First-principles data

r2SCAN+rVV10 predicts that Y2GeI2 [P-3m1] has a volume per atom of 32.6 Å^3/atom.
DFT (r2SCAN) gives tetragonal Tl6SrBa [P4/mmm, no. 123] a volume per atom of 31.6 Å^3/atom.
DFT (r2SCAN) predicts that trigonal Be2MgAs2 [P-3m1, no. 164] has a volume per atom of 15.9 Å^3/atom.
DFT (r2SCAN) gives hexagonal lanthanum oxysulfide a volume per atom of 20.0 Å^3/atom. Experiment gives La2O2S (P-3m1) a volume of 19.70 Å³/atom (diffraction).
DFT (r2SCAN) gives trigonal Ta3CN [P3m1, no. 156] a volume per atom of 12.6 Å^3/atom.
DFT (LDA) predicts that PtCu3Ga8 [P4/mmm] has a volume per atom of 14.9 Å^3/atom.
DFT (r2SCAN) gives trigonal Sn4BaLi4Te7 [P-3m1, no. 164] a volume per atom of 30.5 Å^3/atom.
DFT (r2SCAN) predicts that orthorhombic HfRbF5 [Cmce, no. 64] has a volume per atom of 14.9 Å^3/atom. In the lab, HfRbF5 (P21/c) shows a volume of 14.90 Å³/atom (diffraction).
DFT (r2SCAN) predicts that Mg2Ni2H3 [R-3m] has a volume per atom of 9.0 Å^3/atom.
DFT (r2SCAN) gives triclinic Sc15La17O48 [P-1, no. 2] a volume per atom of 13.6 Å^3/atom.
DFT (r2SCAN) predicts that NaCa3Rh3H12 [R-3m] has a volume per atom of 12.1 Å^3/atom.
DFT (r2SCAN) predicts that rhombohedral HfMgH4 [R-3m, no. 166] has a volume per atom of 8.6 Å^3/atom.
r2SCAN+rVV10 predicts that YMgS2 [R-3m] has a volume per atom of 19.3 Å^3/atom.
DFT-PBEsol predicts that hexagonal Al3CuLa3Ge2 [P-62m, no. 189] has a volume per atom of 21.8 Å^3/atom.
DFT (r2SCAN) predicts that cubic RhLaH3 [Pm-3m, no. 221] has a volume per atom of 10.9 Å^3/atom.
DFT-PBEsol predicts that Zr7N [R-3] has a volume per atom of 20.1 Å^3/atom.
DFT (r2SCAN) gives Ac4Ge3 [I-43d] a volume per atom of 33.6 Å^3/atom.
r2SCAN+rVV10 predicts that SrHf2Se4 [P2/m] has a volume per atom of 25.6 Å^3/atom.
DFT (r2SCAN) predicts that monoclinic ThCs4O4 [C2/m, no. 12] has a volume per atom of 26.0 Å^3/atom.
rev-vdW-DF2 gives trigonal Al2Mg2Se4S [P-3m1, no. 164] a volume per atom of 22.7 Å^3/atom.
r2SCAN+rVV10 gives hexagonal AgLaBaBr6 [P-6, no. 174] a volume per atom of 29.8 Å^3/atom.
optB86b-vdW gives monoclinic WI2F6 [C2/m, no. 12] a volume per atom of 22.7 Å^3/atom.
r2SCAN+D4 gives orthorhombic ZrAsBr [Pmmn, no. 59] a volume per atom of 27.2 Å^3/atom.
DFT (r2SCAN) predicts that tetragonal Al4Sc3Y2Ca3 [P4/mmm, no. 123] has a volume per atom of 26.3 Å^3/atom.
r2SCAN+rVV10 predicts that monoclinic KI2O5F [Pc, no. 7] has a volume per atom of 17.6 Å^3/atom.
r2SCAN+rVV10 predicts that orthorhombic BiNa2Rb [Pmmn, no. 59] has a volume per atom of 37.2 Å^3/atom.
r2SCAN+rVV10 gives orthorhombic PbIO3F [Pca21, no. 29] a volume per atom of 15.6 Å^3/atom.
DFT (r2SCAN) gives monoclinic TiNd2O2Se3 [C2/m, no. 12] a volume per atom of 21.3 Å^3/atom.
DFT-PBE gives ε1-copper germanide [Pmmn, no. 59] a volume per atom of 12.9 Å^3/atom.
HSE06+D3 predicts that KInS2 [R-3m] has a volume per atom of 22.8 Å^3/atom. Experiment gives KInS2 (C2/c) a volume of 27.91 Å³/atom (diffraction).
DFT (r2SCAN) gives K2PdI4 [P4/mmm] a volume per atom of 42.6 Å^3/atom.
DFT (r2SCAN) gives trigonal SnIn7Ca [P3m1, no. 156] a volume per atom of 26.8 Å^3/atom.